We ran DFT-r2SCAN on rutile-type silica and found that its calculated smallest direct gap is 6.482 eV. Experimentally, it has an optical gap of 8.75 eV (single crystal, 290 K, optical absorption threshold). When the neutral point defect Cr_Mo (site 2 of 2) in RuCrMo2N4 (P3m1) (32-atom host supercell) is calculated with DFT-PBEsol, the density of states within about 0.4 eV of the Fermi level is 0.643 states/eV per atom. We ran BEEF-vdW on CoBaF6 (R-3m) and found that its largest spin moment on one atom is 0.745 μB. We ran rev-vdW-DF2 on the point defect Sn_Bi (next to 3 Se and 3 Te) in BiSbSeTe2 (Cm) (1-in-6 replacement) (remark: doubtful: the moment doesn't fit the electron count, so bands are partly filled on this k-mesh) and found that its net spin moment of the cell is 0.753 μB and its largest spin moment on one atom is 0.085 μB. We ran DFT-PBEsol on FeCo2Si2 (Pmma) and found that its net moment is 0.44 μB per atom. We ran HISS on Co7Rh3 (Amm2) and found that its calculated band gap is 0.00 eV. We ran DFT-PBEsol on the FeMn2 (100) surface (C2/m) (13.0 Å thin film) (remark: doubtful) and found that its density of states within about 0.2 eV of the Fermi level is 1.202 states/eV per atom, its spin polarisation near the Fermi level is -1.69 % and its largest spin moment on one atom is 2.409 μB. When the TiSrN2 (100) surface (P4/nmm) (17.3 Å thin film) is calculated with DFT-HSE06, the mean distance to the nearest neighbour is 2.052 Å, the distance between the film's outermost nuclei is 15.55 Å and the shortest distance between two atoms is 1.764 Å. We ran optB88-vdW on ZnRh2Mg (P4/mmm) and found that its density of states within about 0.4 eV of the Fermi level is 0.820 states/eV per atom. We ran SOGGA11-X on the point defect In_Cd in ZnCd2Mg2Te5 (I-4m2) (10% In doping) (remark: doubtful: the k-mesh, or the interpolation on it, may be too coarse) and found that its calculated widest gap near the Fermi level is 2.022 eV, its net spin moment of the cell is 1 μB and its largest spin moment on one atom is 0.233 μB. When the point defect Si_N (site 2 of 2) in orthorhombic magnesium germanium nitride (Pna21) (1-in-16 replacement) is calculated with MS2 (remark: doubtful: it includes the strain energy of another functional's geometry), the substitution energy is 4.82 eV. When Hf substituting for In in chalcopyrite CuInSe2 (I-42d) (1 in 8) is calculated with PET-MAD-S 1.6 (machine-learned potential), the substitution energy is -0.75 eV. We ran DFT-r2SCAN on the Mn2TiO6 (10-10) surface (P-31m) (16.5 Å thin film) (remark: not the ground state) and found that its mean distance to the nearest neighbour is 1.844 Å, its distance between the film's outermost nuclei is 15.34 Å and its shortest distance between two atoms is 1.752 Å. We ran PET-OMat-S (machine-learned potential) on SnAg3La4 (I4/mmm) and found that its lowest optical phonon at the zone centre (negative if imaginary) is 38.76 cm⁻¹. When the point defect O_N (site 1 of 2) in Ti8CN3 (P-4m2) (1-in-6 replacement) is calculated with DFT-r2SCAN, the density of states within about 0.4 eV of the Fermi level is 0.480 states/eV per atom. When the point defect S_Se (site 2 of 3) in Cd3Se2Te (Fdd2) (1-in-8 replacement) is calculated with PET-OMat-S (machine-learned potential), the substitution energy is 0.00 eV.